Calculated properties

yttrium manganese gallium boride (Y2Mn2Ga2B) (No. 12), -0.5% biaxial strain in the (100) plane; r²SCAN+SOC; calculated band gap 0.0 eV
Al2SbBi (No. 115); hybrid DFT (HSE06); calculated band gap 1.2 eV
CaZnPH (No. 186); hybrid DFT (HSE06); calculated band gap 1.6 eV
Rb2KAg3Sb2 (R-3m), +1% biaxial strain in the (10-10) plane; evGW@r²SCAN; calculated band gap 2.1 eV
In6TeSe2S3 (No. 156), -2% uniaxial strain along [11-20]; revPBE0 (remark: doubtful); calculated band gap 1.3 eV
Cd2GeSe4 (No. 42); DFT (r2SCAN); calculated band gap 1.8 eV
ReNiZn4Cd2 intermetallic (No. 123); DFT (r2SCAN); calculated band gap 0.0 eV
Rb2SrCdBi2 intermetallic (No. 115); hybrid DFT (HSE06); calculated band gap 0.5 eV
Mg4HgS4Te (Cm); DFT (r2SCAN); calculated band gap 1.5 eV
Sc2Si4O11 (P-1), -1.6% uniaxial strain along [100]; evGW@r²SCAN; calculated band gap 8.3 eV
lead titanium oxide (PbTiO3) (No. 160), on the lattice of PbHfO3; DFT (r2SCAN); calculated band gap 3.0 eV
Ge3SiC4 (No. 187); DFT (LDA); calculated band gap 1.4 eV
Cs2SnCl3Br (No. 107); rSCAN; calculated band gap 1.7 eV
scheelite-type SrMoO4 (I41/a), at 12 GPa; hybrid DFT (HSE06); calculated band gap 5.4 eV
Ti2Ag intermetallic (No. 139), +0.75% uniaxial strain along [100]; DFT (LDA); calculated band gap 0.0 eV
Cu4Cd2SnSiS2Se6 (No. 8), +2% uniaxial strain along [001]; hybrid DFT (HSE06); calculated band gap 1.2 eV
VPtSSe3 (No. 156); r²SCAN+SOC; calculated band gap 0.0 eV
C5H5BO4 (No. 14), +2.4% biaxial strain in the (001) plane; HSE06+D3(BJ); calculated band gap 3.8 eV
vanadium cobalt germanide (VCo6Ge) (No. 123); PBEsol+DMFT; calculated band gap 0.0 eV
Sb4SSe5 (No. 12), -1.2% biaxial strain in the (001) plane; TPSS; calculated band gap 0.0 eV
VMnFeAl intermetallic (No. 216); PBEsol+DMFT; calculated band gap 0.0 eV
tantalum niobium platinum silicide (TaNb3Pt4Si4) (No. 6); DFT-PBEsol; calculated band gap 0.0 eV
Y2TeS (No. 166); DFT (r2SCAN); calculated band gap 0.0 eV
SrB6 (Pm-3m), -2.25% uniaxial strain along [110], other dimensions held; r²SCAN+D3(BJ); calculated band gap 0.0 eV; vs measured: unstrained SrB6 (cubic hexaboride, Pm-3m): band gap 1.15 eV (single crystal, ARPES)